Q: What does r2SCAN meta-GGA give for thorium monocarbide (ThC) in C2/m?
A: The density is 10.13 g/cm^3, the energy above the convex hull of competing phases is -9 meV/atom, the atomization energy per atom is 7.21 eV per atom and the electronic density of states at the Fermi level N(EF) is 0.35 per eV per atom.
In experiments on ThC (Fm-3m), the density is 10.64 g/cm³ (X-ray density) and the cohesive energy is 1435 kJ/mol (heats of formation).

Q: What does r2SCAN+rVV10 give for MoNSeO7 in P-1?
A: The average volume per atom is 13.9 Å³ per atom.

Q: What does diffusion Monte Carlo on cohesion (with LDA's fixed nodes, against r2SCAN) give for ScZr3O3N3 in R-3?
A: The change in cohesive energy on going from DFT to diffusion QMC is 0.08 eV per atom.

Task: estimate the r2SCAN+U result for Sb2O5 in C2/c.
Answer: average volume per atom 11.5 Å³ per atom
Experimentally, it has a volume of 11.37 Å³/atom (diffraction).

Q: What does RPBE give for Mg2VO4 in Cm (compare: mixture)?
A: The RPBE equilibrium volume is 11.54 Å³ per atom, the RPBE formation energy is -2.307 eV per atom and the maximum atomic moment m_max at the RPBE level is 0.84 μB.

Task: estimate the r2SCAN meta-GGA result for Ca5GeP2 in P6_3/mmc.
Answer: heat of formation -0.88 eV per atom

Q: What does r2SCAN meta-GGA give for BaSr2MoSe6 in P2?
A: The density is 4.92 g/cm^3, the energy above the convex hull of competing phases is 100 meV/atom and the atomization energy per atom is 4.20 eV per atom.

Task: estimate the r2SCAN meta-GGA result for Mn2CoZn in P4/mmm.
Answer: largest local moment 3.64 μB, magnetic polarization J 0.00 T, Fermi-level spin polarization magnitude 0.00 % and energy by which FM order is favored over the best competing order -16 meV per magnetic atom

Q: What does PBEsol+DMFT at 600 K with a fixed double counting, paramagnetic give for Cr3S4 in I4_1/amd (double counting: fixed, bands: pbesol, kelvin: 600)?
A: The DMFT-calculated electronic gap of the paramagnet is 0.0 eV, the maximum single-axis long-lived local moment of the paramagnetic phase from DMFT is 3.88 μB and the highest DMFT-calculated instantaneous local moment along the quantization axis is 4.00 μB.

Task: estimate the HSE06 hybrid DFT result for Al2WO6 in Pbcn.
Answer: calculated band gap 4.02 eV

Q: What does r2SCAN+rVV10 give for a (100)-oriented Li5Cd2In2Bi5 surface in C2/m?
A: The surface energy σ is 0.31 J/m2.

Task: estimate the r2SCAN meta-GGA result for the (10-10) surface of D019 Fe3Ga in P63/mmc.
Answer: vacuum work function 4.63 eV

Task: estimate the r2SCAN meta-GGA result for germanium(IV) fluoride (GeF4) in I-43m.
Answer: average volume per atom 15.7 Å³ per atom
Measurements on it find a volume of 16.50 Å³/atom (diffraction).

Q: What does r2SCAN+rVV10 give for Pr2Cd3Sb4 in P3m1?
A: The average volume per atom is 31.1 Å³ per atom.

Task: estimate the PBEsol+DMFT at 600 K with a fixed double counting, paramagnetic result for NbMn4Al8 in I4/mmm (double counting: fixed, bands: pbesol, kelvin: 600).
Answer: DMFT-calculated electronic gap of the paramagnet 0.0 eV, m*/m_DFT from DMFT 1.73, Sommerfeld coefficient γ per formula unit from DMFT 32.6 mJ/(mol K²), maximum single-axis long-lived local moment of the paramagnetic phase from DMFT 0.80 μB and highest DMFT-calculated instantaneous local moment along the quantization axis 2.07 μB

Task: estimate the r2SCAN meta-GGA result for triphosphorus pentanitride (P3N5) in P2_1/c.
Answer: calculated band gap 3.45 eV
As measured, P3N5 (amorphous) has an optical gap of 5.1 eV (film, approximate value).